Simulation summary

Compound	Space group	Functional	Remark	E_f [eV per atom]	experiment
Ni₃Sn	No. 139	DFT-r2SCAN	-	-0.11	Ni3Sn (P63/mmc): formation enthalpy = -93.8 kJ/mol
CuNiGaAl	No. 99	DFT (LDA)	-	-0.36	-
Zr₃Pd₂Zn	No. 99	r²SCAN+D3(BJ)	-	-0.52	-
HgIn₄Sb₄S	No. 160	DFT-r2SCAN	-	-0.24	-
SrCaI₂Br₂	No. 2	DFT-r2SCAN	-	-2.23	-
MoPt3	P4/mmm	DFT-r2SCAN	-	-0.28	-
Ti₃Pt₂PdIn₂Al	No. 38	DFT (LDA)	doubtful: it includes the strain energy of another functional's geometry	-0.68	-
VZrCN	No. 160	MS1	-	-0.96	-
CGeSi₈	No. 160	PET-MAD-S 1.6 (machine-learned potential)	-	0.20	-
TaCu₂Al	No. 225	DFT-PBEsol	-	-0.02	-
TiNbAgAl5	P4/mmm	r²SCAN+rVV10	-	-0.23	-
K4CdAsP	R3m	DFT-PBEsol	-	-0.36	-